We ran r2SCAN+rVV10 on ordered CsIn₀.₅Ga₀.₅Br₃ in No. 225 and found that its volume is 35 Å³ per atom. We ran r2SCAN+rVV10 on ordered Na₃Sb₀.₅P₀.₅ in No. 187 and found that its volume is 26 Å³ per atom. We ran r2SCAN+U on the strontium chromium oxide Sr₃Cr₂O₈ in No. 1 and found that its volume is 14 Å³ per atom. In the lab, Sr3Cr2O8 (R-3m) shows a volume of 13.89 Å³/atom (diffraction). When Cr₄Mn intermetallic in No. 12 is calculated with r2SCAN meta-GGA, the volume is 13 Å³ per atom. When AuCu3-type Al₃Pu is calculated with r2SCAN meta-GGA, the volume is 19 Å³ per atom. We ran r2SCAN meta-GGA on Co₆Pt₁₂Cu intermetallic in No. 148 and found that its volume is 14 Å³ per atom. We ran r2SCAN+rVV10 on K2SrHfTe4 in P2/m and found that its volume is 35 Å³ per atom. We ran r2SCAN meta-GGA on the molybdenum phosphide Mo₁₂P₇ in No. 174 and found that its volume is 14 Å³ per atom. When La₂Au₁₂Al₇ intermetallic in No. 174 is calculated with r2SCAN meta-GGA, the volume is 19 Å³ per atom. When LiVF4 in P21/c is calculated with r2SCAN+U, the volume is 11 Å³ per atom. When the terbium gold antimonide Tb₃Au₃Sb₄ in No. 220 is calculated with r2SCAN meta-GGA, the volume is 24 Å³ per atom. We ran r2SCAN meta-GGA on the chromium manganese arsenide CrMnAs₂ in No. 51 and found that its volume is 17 Å³ per atom. We ran r2SCAN meta-GGA on F₅KSe in No. 62 and found that its volume is 15 Å³ per atom. We ran r2SCAN meta-GGA on the scandium nickel aluminum germanide Sc₂Ni₄AlGe₃ in No. 115 and found that its volume is 15 Å³ per atom. When ordered Hf₀.₅Zr₁.₅CTe in No. 156 is calculated with r2SCAN meta-GGA, the volume is 18 Å³ per atom. We ran r2SCAN+rVV10 on the sodium calcium mercury antimonide Na₂CaHgSb₂ in No. 26 and found that its volume is 27 Å³ per atom. When cubic double perovskite Ba₂O₆OsSc is calculated with r2SCAN meta-GGA, the volume is 14 Å³ per atom. We ran r2SCAN+rVV10 on the scandium bismuth antimonide Sc₃BiSb₂ in No. 71 and found that its volume is 26 Å³ per atom. When ordered Na₁.₅Li₀.₅PaSe₃ in No. 12 is calculated with r2SCAN+rVV10, the volume is 26 Å³ per atom. We ran r2SCAN+U on TiVO3 in P1 and found that its volume is 10 Å³ per atom. When C15 ZrMo2 in Fd-3m is calculated with r2SCAN meta-GGA, the volume is 18 Å³ per atom. Measurements on ZrMo2 (Fd-3m) find a volume of 18.36 Å³/atom (diffraction). When Ti₂Pt₃Al intermetallic in No. 65 is calculated with r2SCAN meta-GGA, the volume is 15 Å³ per atom. We ran r2SCAN meta-GGA on Na3ScU2S6 in C2/m and found that its volume is 23 Å³ per atom. We ran r2SCAN meta-GGA on As₂O₈TlY in No. 119 and found that its volume is 13 Å³ per atom. When Ti2Pt2SnSi in Pm is calculated with r2SCAN meta-GGA, the volume is 18 Å³ per atom. When RbTl2ErBr6 in R3 is calculated with r2SCAN+rVV10, the volume is 37 Å³ per atom. When the actinium rhodium fluoride AcRhF₇ in No. 4 is calculated with r2SCAN meta-GGA, the volume is 16 Å³ per atom. When La₄PSe₃ in No. 139 is calculated with r2SCAN+rVV10, the volume is 28 Å³ per atom. We ran r2SCAN meta-GGA on Ba3Sr3AuZn2 in Imm2 and found that its volume is 40 Å³ per atom. We ran r2SCAN+rVV10 on Ba₈RhAu₂ intermetallic in No. 12 and found that its volume is 49 Å³ per atom. When the manganese hafnium sulfide MnHf₄S₈ in No. 166 is calculated with r2SCAN meta-GGA, the volume is 21 Å³ per atom. When SrNi₄Ga₆ intermetallic in No. 187 is calculated with r2SCAN meta-GGA, the volume is 15 Å³ per atom.